TPSSh run on NiAs-type magnesium telluride, under biaxial strain of +1.5% in the (0001) plane finished: computed smallest direct gap = 2.435 eV [expt.: unstrained MgTe (F-43m): band gap 3.6 eV]
r2SCAN meta-GGA run on double perovskite strontium aluminum tantalate (#225) finished: V/N = 11.8 Å^3/atom
optB86b-vdW run on MoRh (P21/m) finished: formation enthalpy = -0.21 eV per atom
r2SCAN meta-GGA run on karelianite (vanadium sesquioxide) finished: lowest zone-center optical phonon frequency (negative if imaginary) = 163.2 1/cm
TASK run on LiBaScAs2 (I-4m2) finished: average electron effective mass = 0.54 m_0
HSE12s run on TaMo2N3 (#155) finished: DOS near E_F (about ±0.4 eV) = 0.426 states/eV per atom, Voigt–Reuss–Hill shear modulus = 218.4 GPa, Young's modulus (Voigt–Reuss–Hill average) = 553.7 GPa, highest zone-center phonon frequency of the computed cell = 578.4 1/cm, ΔH_mix relative to MoN (P-6m2) and TaN (P-6m2) = -8.988 meV per atom, Poisson's ratio (Voigt–Reuss–Hill average) = 0.268
WC run on Mg3Cu2Sn (#123) finished: computed E_g = 0.00 eV
PET-OMAD-S (machine-learned potential) run on Ba2La2Te3S (#8) finished: formation enthalpy = -1.65 eV per atom
MACE-MPA-0 (machine-learned potential) run on Mg2Pb3S5 (#166), +2% [1-100] uniaxial strain, lateral dimensions fixed finished: lowest zone-center optical phonon frequency (negative if imaginary) = 30.53 1/cm
r2SCAN meta-GGA run on MgZnO2 (#160) finished: lattice parameter along the a axis = 3.229 angstrom, c lattice constant = 15.72 angstrom, crystal density = 4.271 g cm⁻³, mean nearest-neighbor separation = 1.967 angstrom, d_min(O–first shell) = 1.962 angstrom, first-shell O bond distance (max.) = 1.986 angstrom
PET-MAD-S 1.6 (machine-learned potential) run on In2BAlSb4 (#6) finished: V/N = 28.8 Å^3/atom
DFT (PBEsol) run on Ni2SnO4 (#227) (remark: not the ground state) finished: Voigt–Reuss–Hill shear modulus = 47.75 GPa, Young's modulus (Voigt–Reuss–Hill average) = 131.9 GPa, C11 = 227.2 GPa, C12 = 164.2 GPa, C44 = 63.11 GPa, largest local magnetic moment (spin contribution) = 1.537 μB
DFT (PBEsol) run on Y3Pt2NiGa3 (#189) finished: bulk modulus K = 115 GPa
HSE06 hybrid DFT run on Ti2Mo3WC3 (#156) finished: formation enthalpy = -0.42 eV per atom
HSE06 hybrid DFT run on PdAu2Zn2 (R-3m), at 6 GPa (remark: without LO-TO splitting) finished: highest-frequency Γ mode without LO–TO splitting = 191 1/cm
DFT (PBEsol) run on In3Al2P2As3 (Imm2), +3% shear strain between [100] and [001] finished: strain energy = 3.017 meV per atom, τ_shear = 1.299 GPa
r2SCAN meta-GGA run on CdInPS (#160) finished: V/N = 25.6 Å^3/atom
DFT (PBEsol) run on Cs3Rb3H3BrCl2 (#8) finished: computed E_g = 3.10 eV
vdW-DF2 run on Na2YSbO4 (#10) finished: bulk modulus K = 76 GPa
SOGGA run on Zr4AgAl3 (#47) finished: formation enthalpy = -0.35 eV per atom
r2SCAN meta-GGA run on Na2SrSnI6 (R3) finished: lattice parameter along the a axis = 8.074 angstrom, c lattice constant = 22.07 angstrom, crystal density = 4.054 g cm⁻³, mean nearest-neighbor separation = 3.189 angstrom
DFT (PBEsol) run on LiCaP (#129) finished: Voigt–Reuss–Hill shear modulus = 40.28 GPa, Young's modulus (Voigt–Reuss–Hill average) = 96.31 GPa, C11 = 120.3 GPa, C12 = 16.78 GPa, C13 = 34.44 GPa
r2SCAN+D3(BJ) run on NbMoS4 (#38) finished: V/N = 18.7 Å^3/atom
v2-sregTM run on Mo2Ag2Cu (#107), 8 GPa finished: DOS near E_F (about ±0.2 eV) = 0.654 states/eV per atom
MACE-MPA-0 (machine-learned potential) run on Li2ZnGeTe4 (#121) finished: bulk modulus K = 27 GPa
EAM (force field) run on MgZrCo (#63), 6 GPa (remark: doubtful: it relaxed to a cell whose proportions differ from the given one's by over 8%; without LO-TO splitting) finished: highest-frequency Γ mode without LO–TO splitting = 382 1/cm
r2SCAN meta-GGA run on InAu2Bi (#6), 2 GPa (remark: without LO-TO splitting) finished: highest-frequency Γ mode without LO–TO splitting = 123 1/cm
HSE06 hybrid DFT run on calcium metavanadate (#12), under biaxial strain of -1.5% in the (001) plane finished: computed smallest direct gap = 4.551 eV
GFN1-xTB (tight binding) run on SnSi5C6 (#156) finished: average electron effective mass = 0.83 m_0
HSE06 hybrid DFT run on MgAgInSn (#8) (remark: doubtful: it includes the strain energy of another functional's geometry) finished: formation enthalpy = -0.04 eV per atom
rSCAN run on MgHgBe2Te4 (#156) finished: harmonic mean of the directional hole effective masses = 0.291 m_0
DFT (PBEsol) run on IrCuAl2 (#187), at the lattice parameters of NiCuAl2 finished: DOS near E_F (about ±0.2 eV) = 0.493 states/eV per atom, isotropically averaged Drude plasma energy = 6.813 eV, bare in-plane plasma frequency ω_p,ab = 5.990 eV, intraband plasma frequency ω_p (E ∥ c) = 8.214 eV, direction-averaged resistivity scaling figure of merit (ρ_0λ) = 7.996 10⁻¹⁶ Ω m², ab-plane ρ × λ = 8.860 10⁻¹⁶ Ω m²